Calculations on monoclinic LaSb3S6 (P2_1/m, no. 11) with r2SCAN meta-GGA yield a bulk elastic modulus of 24 GPa. With r2SCAN meta-GGA, we obtain for hexagonal AlTaHfC (P6_3mc, no. 186) a bulk elastic modulus of 176 GPa. With r2SCAN meta-GGA, we obtain for monoclinic In2Y4O (P2_1/m, no. 11) a bulk elastic modulus of 58 GPa. With r²SCAN+D4, we obtain for Si2Se (Cmcm) a bulk elastic modulus of 37 GPa. Calculations on cubic Zn3Zr3N (Fd-3m, no. 227) with DFT (PBEsol) yield a bulk elastic modulus of 143 GPa. Calculations on hexagonal Pt3Pd2Sr (P6/mmm, no. 191) with r2SCAN meta-GGA yield a bulk elastic modulus of 158 GPa. With r2SCAN meta-GGA, we obtain for tetragonal ordered Sn0.5Ge0.25Si0.25 (I-42d, no. 122) a bulk elastic modulus of 59 GPa. Calculations on Zn2V2O7 (Fd-3m) with r2SCAN meta-GGA yield a bulk elastic modulus of 192 GPa. Measurements on Zn2V2O7 (C2/c) find a bulk modulus of 58 GPa (powder, synchrotron XRD under pressure). Calculations on monoclinic Cu5Si2 (C2/m, no. 12) with r2SCAN meta-GGA yield a bulk elastic modulus of 157 GPa. Calculations on ZrPd2Si2 (I4/mmm) with r2SCAN meta-GGA yield a bulk elastic modulus of 173 GPa. With r2SCAN meta-GGA, we obtain for orthorhombic CuPt2Ca3 (Pnma, no. 62) a bulk elastic modulus of 55 GPa. With r2SCAN meta-GGA, we obtain for Ti6CN (C2) a bulk elastic modulus of 129 GPa. Calculations on cubic Mn2Ge3O8 (P4_332, no. 212) with r²SCAN+U yield a bulk elastic modulus of 152 GPa. With r²SCAN+rVV10, we obtain for triclinic As16S17 (P1, no. 1) a bulk elastic modulus of 11 GPa. Calculations on chalcopyrite copper gallium ditelluride (I-42d, no. 122) with r²SCAN+rVV10 yield a bulk elastic modulus of 58 GPa. In the lab, CuGaTe2 (I-42d) shows a bulk modulus of 44 GPa (chalcopyrite). With DFT (PBEsol), we obtain for hexagonal GaZr3C2 (P6_3/mmc, no. 194) a bulk elastic modulus of 156 GPa. Calculations on Hf(CN2)2 (Pbcn) with r2SCAN meta-GGA yield a bulk elastic modulus of 57 GPa. Calculations on monoclinic RuCa2K3O6 (C2/m, no. 12) with r2SCAN meta-GGA yield a bulk elastic modulus of 84 GPa. With r²SCAN+rVV10, we obtain for rhombohedral SbAsTeSe2 (R3m, no. 160) a bulk elastic modulus of 37 GPa. Calculations on orthorhombic Nb13Ti3 (Amm2, no. 38) with r2SCAN meta-GGA yield a bulk elastic modulus of 159 GPa. With r2SCAN meta-GGA, we obtain for hexagonal Al2C (P6_3/mmc, no. 194) a bulk elastic modulus of 131 GPa. Calculations on tetragonal GaMg2CuS4 (I-42m, no. 121) with r2SCAN meta-GGA yield a bulk elastic modulus of 70 GPa. With DFT (PBEsol), we obtain for beta-V4As3 a bulk elastic modulus of 170 GPa. Calculations on hexagonal Al12Pt7Y2 (P-6, no. 174) with r2SCAN meta-GGA yield a bulk elastic modulus of 141 GPa. With r²SCAN+rVV10, we obtain for triclinic Mo7AuSe16 (P1, no. 1) a bulk elastic modulus of 44 GPa. With r2SCAN meta-GGA, we obtain for Fe3Ni12Rh (P4/mmm) a bulk elastic modulus of 213 GPa. With r2SCAN meta-GGA, we obtain for orthorhombic ordered W0.375Mo0.625 (Pmm2, no. 25) a bulk elastic modulus of 290 GPa. Calculations on hexagonal barium aluminum borate difluoride (P6_3/m, no. 176) with r2SCAN meta-GGA yield a bulk elastic modulus of 79 GPa. Calculations on hexagonal Cu6La2Sr (P6/mmm, no. 191) with DFT-LDA yield a bulk elastic modulus of 75 GPa. With r2SCAN meta-GGA, we obtain for Ti5C4O (R-3m) a bulk elastic modulus of 248 GPa. With r²SCAN+rVV10, we obtain for orthorhombic Tb2TeS2 (Immm, no. 71) a bulk elastic modulus of 53 GPa. Calculations on monoclinic ordered Bi2Te2.5S0.5 (Cm, no. 8) with r²SCAN+D4 yield a bulk elastic modulus of 26 GPa.